Calculated properties

Measurements on HfO2 (phase not stated) find a band gap of 5.68 eV (approximate value). With DFT-r2SCAN, we obtain for t-hafnium dioxide a calculated band gap of 5.21 eV.

Calculations on tetragonal Sr₂ZrTiO₆ [I4/m] with BLYP yield an energy of formation of -3.34 eV/atom.

Calculations on a 2D form of Al₄TeSSe₂ with DFT-r2SCAN (remark: doubtful) yield an ionization energy of 5.66 eV.

Experimentally, unstrained NiSi2 (Fm-3m) has a volume of 13.17 Å³/atom (diffraction). With MACE-MPA-0 (machine-learned potential), we obtain for tetragonal nickel disilicide [I4/mcm] (+0.8% biaxial strain in the (001) plane) a volume of 12.8 Å³/atom.

Calculations on tetragonal Ti₃Ga [I4/mmm] with DFT-PBEsol yield a density of 5.603 g/cm³, a mean distance to the nearest neighbour of 2.740 Å, a lattice constant a of 3.875 Å, a lattice constant c of 8.420 Å and a mean distance from the Ti site to its 12 nearest neighbours of 2.821 Å.

With optB86b-vdW, we obtain for orthorhombic SbB₃P₄ [Amm2] a density of states within about 0.4 eV of the Fermi level of 0.270 states/eV per atom.

With DFT-PBEsol, we obtain for tetragonal ordered AlP₀.₂As₀.₈ [I-4] a lowest optical phonon at the zone centre (negative if imaginary) of 110.8 cm⁻¹.

With DFT (LDA), we obtain for InGaAl2Se6 [P-3m1] an energy of formation of -0.58 eV/atom.

Calculations on Mn3FePd3Ni [Imm2] (+1.5% uniaxial strain along [100]) with DFT-PBEsol (remark: not the ground state) yield a lattice constant a of 3.984 Å, a lattice constant b of 3.935 Å, a lattice constant c of 13.81 Å, a density of 9.186 g/cm³, a mean distance to the nearest neighbour of 2.593 Å and a shortest distance from Mn to its first shell of neighbours of 2.579 Å.

Calculations on monoclinic NbWTi₂O₈ [Pm] (-1.5% biaxial strain in the (001) plane, other dimensions held) with PET-OMat-S (machine-learned potential) yield an energy relative to the unstrained cell of 7.460 meV/atom and a mean in-plane stress, positive in tension of -7.071 GPa.

Calculations on cubic CuCd₃ [Pm-3m] with PET-OMat-S (machine-learned potential) yield a shear modulus (Hill average) of 17.55 GPa, a Young's modulus (Hill average) of 48.47 GPa, an elastic constant C11 of 81.61 GPa, an elastic constant C12 of 60.80 GPa, an elastic constant C44 of 24.91 GPa and a Poisson's ratio (Hill average) of 0.381.

Calculations on rhombohedral Li₂TaNbO₆ [R3] (-0.5% biaxial strain in the (0001) plane) with PET-OMat-S+D3(BJ) (machine-learned potential) yield a volume of 11.0 Å³/atom.

With DFT-PBE, we obtain for monoclinic NaBiO₂ [C2/c] (+1.5% uniaxial strain along [001], other dimensions held) a hole mass (harmonic mean over directions) of 0.698 m_e, an energy relative to the unstrained cell of 1.264 meV/atom and a uniaxial stress, positive in tension of 1.969 GPa.

Calculations on Ru3Cu [P-6m2] with PET-OMat-S (machine-learned potential) yield a bulk modulus of 237 GPa.

Calculations on trigonal In₃GaAl₂N₆ [P3m1] with HSE06@PBE yield a calculated band gap of 1.32 eV.

Calculations on orthorhombic ordered Mg₀.₅Hg₀.₅F₂ [Cmmm] (+1.6% biaxial strain in the (100) plane) with DFT-PBE yield a lattice constant a of 7.128 Å, a lattice constant b of 7.388 Å, a lattice constant c of 3.353 Å, a density of 5.660 g/cm³, a mean distance to the nearest neighbour of 2.090 Å and a shortest distance from Mg to its first shell of neighbours of 2.015 Å.

Calculations on monoclinic Ta₄WTiC₆ [C2/m] (+1.2% biaxial strain in the (100) plane) with vdW-DF-cx yield a volume of 10.9 Å³/atom.

With DFT-r2SCAN, we obtain for trigonal NbWMo [P3m1] (at 6 GPa) a change in volume of -2.203 %.

With MACE-MPA-0+D3(BJ) (machine-learned potential), we obtain for trigonal WMoSe₂Te₂ [P3m1] (-0.8% uniaxial strain along [1-100]) a volume of 22.4 Å³/atom.

Calculations on orthorhombic ordered W₀.₇₅Mo₀.₂₅S₂ [Imm2] (-2% uniaxial strain along [100]) with PBE+D3(BJ) yield a volume of 17.1 Å³/atom.

With DFT-PBE, we obtain for tetragonal SrCaAl₂O₆ [P4/mmm] (at 6 GPa) a volume of 10.5 Å³/atom.

In the lab, WSe2 (P63/mmc) shows a band gap of 1.2 eV (2H). Calculations on 2H-WSe2 [P63/mmc] with DFT-PBE yield a calculated band gap of 0.98 eV.

Calculations on calcite-type gallium orthoborate [R-3c] with DFT-PBEsol (remark: without LO-TO splitting) yield a top optical phonon of 1232 cm-1.

With DFT-PBE, we obtain for monoclinic HfSi₃O₈ [P2] (-1.5% biaxial strain in the (001) plane) a volume of 8.7 Å³/atom.

Calculations on a 2D form of PtSSe with DFT-PBE (remark: doubtful) yield an electron affinity of 4.84 eV.

Calculations on a 2D form of Cu₂Sb₂Se₅ (-2% biaxial strain in its plane) with vdW-DF-cx yield a density of states within about 0.2 eV of the Fermi level of 0.601 states/eV per atom.

With DFT-PBEsol, we obtain for hexagonal Na₂Sr₂CS [P-6] (+3% uniaxial strain along [0001]) a lattice constant a of 7.157 Å, a lattice constant c of 8.851 Å, a density of 3.366 g/cm³, a mean distance to the nearest neighbour of 2.768 Å, a shortest distance from S to its first shell of neighbours of 2.776 Å and a longest distance from S to its first shell of neighbours of 3.169 Å.

Calculations on a 2D form of ScSbSeTe₂ (on the lattice of AsSbSeTe2) with DFT-PBE yield a mean distance to the nearest neighbour of 2.776 Å, a height between the outermost atoms of 7.102 Å and a mean distance from the Sc site to its 6 nearest neighbours of 2.853 Å.

Measurements on MgO (Fm-3m) at ambient pressure find a volume of 9.35 Å³/atom (300 K, diffraction). Calculations on rock-salt magnesia (at 3 GPa) with PET-OMat-S (machine-learned potential) yield a volume of 9.5 Å³/atom.

Calculations on trigonal Zn₂SnTe₃ [P3m1] with DFT (LDA) yield an energy of formation of -0.21 eV/atom.

Calculations on Mg6S5Se [P3m1] (+2% biaxial strain in the (10-10) plane) with DFT-PBEsol yield a calculated smallest direct gap of 2.376 eV.

Calculations on gray antimony (Sb) (+1% uniaxial strain along [11-20]) with WC (remark: doubtful) yield a density of states within about 0.2 eV of the Fermi level of 0.084 states/eV per atom.